DFT results

Compound, Symmetry, System, measured, Method, Remark, Formation energy [eV per atom]
cubic SrTiO3, Pm-3m, -, formation enthalpy = -1684 kJ/mol (cubic), r2SCAN, -, -3.46
Zr3TiS8, I-42m, -, -, MACE-MPA-0 (machine-learned potential), -, -1.23
beta-Si3N4, -, initial symmetry P63/m, "formation enthalpy = -828 kJ/mol (powder, 298.15 K, fluorine combustion calorimetry)", PBEsol, -, -1.26
Mn3Co3GaGe, P4mm, -, -, r2SCAN, doubtful: it includes the strain energy of another functional's geometry, -0.09
Ir4SiGe3, Pm, -, -, r2SCAN, -, -0.44
AuZn3SbO6, R-3c, -, -, PBE, doubtful: it includes the strain energy of another functional's geometry, -0.82
HfMoO5, Pm, -, -, PBE, -, -2.53
HfTiZr2Te8, -, sheet, -, PET-OMat-S (machine-learned potential), -, -0.82
BaSrGe2S6, P-6m2, -, -, PBE, -, -0.86
Sc2GaAl2As5, Imm2, -, -, PBEsol, -, -0.53
Hf5C2N3, R-3m, -, -, PBEsol, -, -1.63
AlGaAsN, I212121, -, -, PET-OMat-S (machine-learned potential), -, -0.50